Computed values

Task: estimate the r2SCAN meta-GGA result for CmRu2C2 (space group Fddd).
Answer: mass density 11.51 g/cm3, decomposition energy ΔE_d (compound minus competing phases) 63 meV per atom, cohesive energy (E_coh) 6.43 eV per atom and density of states at the Fermi energy 0.50 per eV per atom

As measured, TlTmTe2 (R-3m) has a density of 7.58 g/cm³ (α-NaFeO2 type, X-ray density).
Task: estimate the r2SCAN+rVV10 result for TlTmTe2 (space group R-3m).
Answer: mass density 7.86 g/cm3 and decomposition energy ΔE_d (compound minus competing phases) -50 meV per atom

Task: estimate the r2SCAN meta-GGA result for RuSi53 (space group F-43m).
Answer: magnetic moment 0.00 μ_B/atom

Experimentally, TaSi2 (P6422) has a volume of 14.47 Å³/atom (diffraction).
Q: What does r2SCAN meta-GGA give for TaSi2 (space group I4/mmm)?
A: The volume is 14.5 Å3/atom.

Task: estimate the r2SCAN meta-GGA result for Na3Zn2SbO6 (space group C2/m).
Answer: mass density 5.21 g/cm3, decomposition energy ΔE_d (compound minus competing phases) -14 meV per atom and cohesive energy (E_coh) 3.93 eV per atom

Task: estimate the r2SCAN+rVV10 result for Li4Sc5Po6Te4 (space group C2/m).
Answer: mass density 6.39 g/cm3, decomposition energy ΔE_d (compound minus competing phases) 14 meV per atom, cohesive energy (E_coh) 3.94 eV per atom and density of states at the Fermi energy 0.19 per eV per atom

Q: What does VASP (HSE06 single points, Freysoldt) give for threefold-coordinated F in 4.6 nm HfO2 on 1.6 nm SiO2 with a +0.2 V dipole?
A: The binding energy E_b is 0.000 eV, the threshold drift as log₁₀(ΔV_TH/1 mV) is -0.0769, the log10 gate leakage (A/cm^2) is -6.05 and the log10 of the random telegraph noise in µV is 2.55.

Q: What does our DFT code (PBEsol) give for Si: silicon with 2 B and 1 F added, and 1 Si removed, in charge state −1, structure 808b7a?
A: The relative energy (starting structure = 0) is -0.18 eV.

Task: estimate the r2SCAN meta-GGA result for CaAlSi (space group P63/mmc).
Answer: volume 22.4 Å3/atom

Task: estimate the NEVPT2 result for AlMoReO8 (space group P3m1).
Answer: position of the Cr³⁺ ⁴T_2 absorption band 1.94 eV and energy of the ⁴T1(F) ligand-field band of trivalent chromium 2.93 eV

Q: What does DFT (PBE) give for NaPa2As3 (space group P-3m1)?
A: The magnetic moment is 0.00 μ_B/atom.

Q: What does r2SCAN meta-GGA give for LiSiBO4 (space group Pc)?
A: The theoretical minimum direct band gap is 7.30 eV.

Task: estimate the r2SCAN meta-GGA result for Sc3Mg2Hf2Al13 (space group P4mm).
Answer: mass density 4.23 g/cm3, cohesive energy (E_coh) 4.15 eV per atom and density of states at the Fermi energy 0.331 per eV per atom

Experimentally, SrSnO3 (Pnma) has a volume of 13.13 Å³/atom (diffraction).
Q: What does r2SCAN meta-GGA give for orthorhombic SrSnO3 (space group Pnma)?
A: The volume is 13.2 Å3/atom.

As measured, BaSe (Fm-3m) has a band gap of 3.6 eV.
Task: estimate the DD-r2SCANH with spin-orbit coupling result for NaCl-type BaSe.
Answer: theoretical VBM–CBM gap 3.37 eV

Task: estimate the r2SCAN meta-GGA result for Sc3AgO (space group Pm-3m).
Answer: ΔE_f -1.44 eV per atom